First-principles data

Ge3Pd4Pt2 (space group Amm2); rSCAN (remark: doubtful: it includes the strain energy of another functional's geometry); ΔHf: -0.51 eV atom⁻¹
InGaSe2 (space group Cm), sheet, 1 layer; HSE06@PBE; E_vac − E_CBM: 3.87 eV
Ba2O6SbSc (space group P4/mmm), neutral vacant O site (next to 2 Sb), 40-atom cell; HSE06; calculated largest gap near EF: 1.907 eV; calculated HOMO-LUMO gap: 1.907 eV [experiment: undoped Ba2O6SbSc (Fm-3m): band gap = 4.2 eV (powder, diffuse reflectance)]
(0 0 1) CoIrSi2 surface (space group P2_1), 13.7 Å film; PBEsol; WF: 4.75 eV